First-principles data

Calculations on HfSiGe2 (Amm2) with r2SCAN+rVV10 yield a volume of 21.7 Å^3/atom.

Calculations on HfCuGe (P63/mmc) with PET-OMat-S (machine-learned potential) yield a volume of 16.2 Å^3/atom.

With GGA-PBEsol, we obtain for BaPbSe3 (I4/mcm) a volume of 32.0 Å^3/atom.

With mBEEF, we obtain for elpasolite Cs2NaYbF6 (remark: 4f levels left out) a calculated min. direct gap of 8.188 eV.

With HSE06 hybrid DFT, we obtain for RuCo6Ag3 (P3m1) a mean density of states in a window of roughly ±0.2 eV centred on EF of 0.288 states/eV per atom, a spin polarization near EF of -22.35 % and a largest local magnetic moment (spin contribution) of 2.250 μB.

Calculations on NiAg2Cu4 (R3m) (P = 10 GPa) with GGA-PBEsol yield a volume of 12.2 Å^3/atom.

Calculations on Mg3Cd2HgSe6 (P3m1) with TASK yield a calculated Eg of 1.88 eV.

With TPSS, we obtain for MgAl (C2/m) (remark: doubtful) an average Fermi velocity of 10.27 10⁵ m/s.

Calculations on Sc5HfN5 (C2/m) with r2SCAN+SOC yield a calculated Eg of 0.00 eV.

With PBE0, we obtain for Mn2SeTe (Cm) a magnetic moment of 0.00 μB/atom.

Calculations on dicobalt carbide (Co2C) (Pnnm) (ε_[001] = +1.6%, uniaxial) with GGA-PBEsol yield a volume of 8.9 Å^3/atom. When unstrained Co2C (Pnnm) is measured, the volume is 9.38 Å³/atom (diffraction).

Calculations on LaAu6Si2 (P4/mmm) ((001)-plane biaxial strain: +0.8%) with r2SCAN+rVV10 yield a mean density of states in a window of roughly ±0.2 eV centred on EF of 0.366 states/eV per atom, a strain energy per atom of 0.296 meV/atom and a half-trace of the in-plane stress tensor (compression negative) of 0.349 GPa.

With r2SCAN0, we obtain for C5BCl2MnO5 (Fdd2) (at 1 GPa) a calculated min. direct gap of 6.057 eV.

Calculations on PdRuF6 (P3) with SevenNet-0 (machine-learned potential) yield a transverse acoustic velocity vT in polycrystalline form of 1.811 km/s and an elastic Debye temperature θD of 244.9 K.

Calculations on In2PSb (P-4m2) (P = 4.5 GPa) with vdW-DF3-opt2 yield a volume of 22.9 Å^3/atom.

With HSE06 hybrid DFT, we obtain for tetragonal lanthanum orthovanadate (I41/amd) (+2.25% biaxial strain in (001), no Poisson relaxation) a calculated min. direct gap of 4.670 eV, a strain energy per atom of 9.035 meV/atom and a half-trace of the in-plane stress tensor (compression negative) of 4.239 GPa.

With GGA-PBEsol, we obtain for Nb2TiMo (P4/mmm) (ε_[001] = -0.5%, uniaxial) a mean density of states in a window of roughly ±0.2 eV centred on EF of 1.350 states/eV per atom, an average Fermi velocity of 3.986 10⁵ m/s, a strain energy per atom of 0.392 meV/atom and a longitudinal stress in uniaxial tension (+) or compression (−) of -0.763 GPa.

With r2SCAN meta-GGA, we obtain for KLaTi2O6 (P4/mmm) a volume of 12.0 Å^3/atom.

Calculations on RuCu4Al2 (I4mm) with MACE-MPA-0 (machine-learned potential) yield a K0 of 132 GPa.

With GGA-PBEsol, we obtain for MoAu5 (P2/m) ((001)-plane biaxial strain: -1.6%) a mean density of states in a window of roughly ±0.4 eV centred on EF of 0.863 states/eV per atom, a largest local magnetic moment (spin contribution) of 1.133 μB, a strain energy per atom of 2.620 meV/atom and a half-trace of the in-plane stress tensor (compression negative) of -1.381 GPa.

With WC, we obtain for Cr2NbWN4 (P3m1) a mean density of states in a window of roughly ±0.2 eV centred on EF of 0.419 states/eV per atom.

With PET-OMat-S (machine-learned potential), we obtain for VNi5As (P4/mmm) an arithmetic mean of the Voigt and Reuss shear moduli of 67.93 GPa, an aggregate Young's modulus Y (VRH) of 179.7 GPa, a c11 of 230.4 GPa, a c12 of 135.4 GPa, a c13 of 139.4 GPa and a c33 of 229.2 GPa.

With TPSSh, we obtain for CsY2H7 (Cmmm) a calculated Eg of 3.36 eV.

Calculations on PbHgSSe (P3m1) with GLLB-SC yield an electron effective mass of 0.23 m_e.